SevenNet-l3i5+D3(BJ) (machine-learned potential) gives C₈H₂₀AsLiO₄ [C2/c, no. 15] (at 3 GPa) an atomic volume of 7.1 Å³/atom.
PBEsol+D3 gives intermetallic CsNa₂Bi [Fm3̄m, no. 225] an atomic volume of 32.9 Å³/atom.
rev-vdW-DF2 gives LiYBr4 [P2/m] (+2% uniaxial strain along [010]) an atomic volume of 29.6 Å³/atom.
r²SCAN+D3(BJ) gives the zirconium niobium rhenium sulfide ZrNb₂ReS₈ [P3m1, no. 156] an atomic volume of 19.7 Å³/atom.
HSE12 predicts that AuCsTeSe₂ [C2/c, no. 15] has an atomic volume of 37.4 Å³/atom.
PET-OMat-S (machine-learned potential) gives Co3PtCu4 [P2/m] (-1.6% biaxial strain in the (001) plane) an atomic volume of 12.0 Å³/atom.
MACE-MPA-0 (machine-learned potential) predicts that Ag₂InYBa₂S₂Se₄ [C2/m, no. 12] has an atomic volume of 26.4 Å³/atom.
r²SCAN+D3(BJ) predicts that ordered Bi₂S₁.₅Te₁.₅ [Cm, no. 8] has an atomic volume of 30.2 Å³/atom.
Measurements on C26H12F2N2O4 (P21/c) at ambient pressure find a volume of 10.64 Å³/atom (295 K, diffraction). rVV10 gives C₂₆H₁₂F₂N₂O₄ [P2₁/c, no. 14] (at 1 GPa) an atomic volume of 9.4 Å³/atom.
PBEsol gives cadmium metaborate [I4/m, no. 87] (-3.6% uniaxial strain along [001]) an atomic volume of 9.9 Å³/atom.
SevenNet-0 (machine-learned potential) gives Co5Ni3Fe2 [Amm2] an atomic volume of 10.8 Å³/atom.
PBEsol predicts that Ga₂CoSSe₃ [P1, no. 1] (remark: not the ground state) has an atomic volume of 22.3 Å³/atom.
MACE-MPA-0 (machine-learned potential) gives ordered GaAs₀.₅Sb₀.₅ [R3m, no. 160] (+2% biaxial strain in the (10-10) plane) an atomic volume of 27.4 Å³/atom.
In experiments on MgV2O4 (Fd-3m), the volume is 10.66 Å³/atom (diffraction). N12 gives the magnesium vanadium oxide MgV₂O₄ [I4₁/amd, no. 141] an atomic volume of 10.1 Å³/atom.
PET-OMAD-S (machine-learned potential) gives intermetallic Ti₅Ru₆ [Immm, no. 71] (+1% biaxial strain in the (100) plane) an atomic volume of 14.8 Å³/atom.
r2SCAN predicts that MgMnMo2O8 [P2] (+1% biaxial strain in the (010) plane) has an atomic volume of 11.2 Å³/atom.
PBEsol gives Si₁₃C [Imm2, no. 44] (at 5 GPa) an atomic volume of 17.6 Å³/atom.
When unstrained YN (Fm-3m) is measured, the volume is 14.50 Å³/atom (diffraction). LDA predicts that B1 yttrium nitride (+1.5% uniaxial strain along [001]) has an atomic volume of 14.1 Å³/atom.
PBEsol predicts that the manganese germanide Mn₈Ge [I4/mmm, no. 139] has an atomic volume of 10.7 Å³/atom.
BEEF-vdW predicts that NbCoCu4 [F-43m] (+3% biaxial strain in the (001) plane) has an atomic volume of 13.3 Å³/atom.
HSEsol gives the scandium antimonide ScSb₂ [P4/nmm, no. 129] an atomic volume of 23.9 Å³/atom.
r2SCAN predicts that Ga₄BPAs₄ [Imm2, no. 44] has an atomic volume of 20.3 Å³/atom.
PET-MAD-S 1.6 (machine-learned potential) gives intermetallic TiMoRu₂ [P4/mmm, no. 123] (+1.6% biaxial strain in the (100) plane) an atomic volume of 14.9 Å³/atom.
PET-OMat-S (machine-learned potential) predicts that intermetallic CrRhNi₆ [P4/mmm, no. 123] has an atomic volume of 11.4 Å³/atom.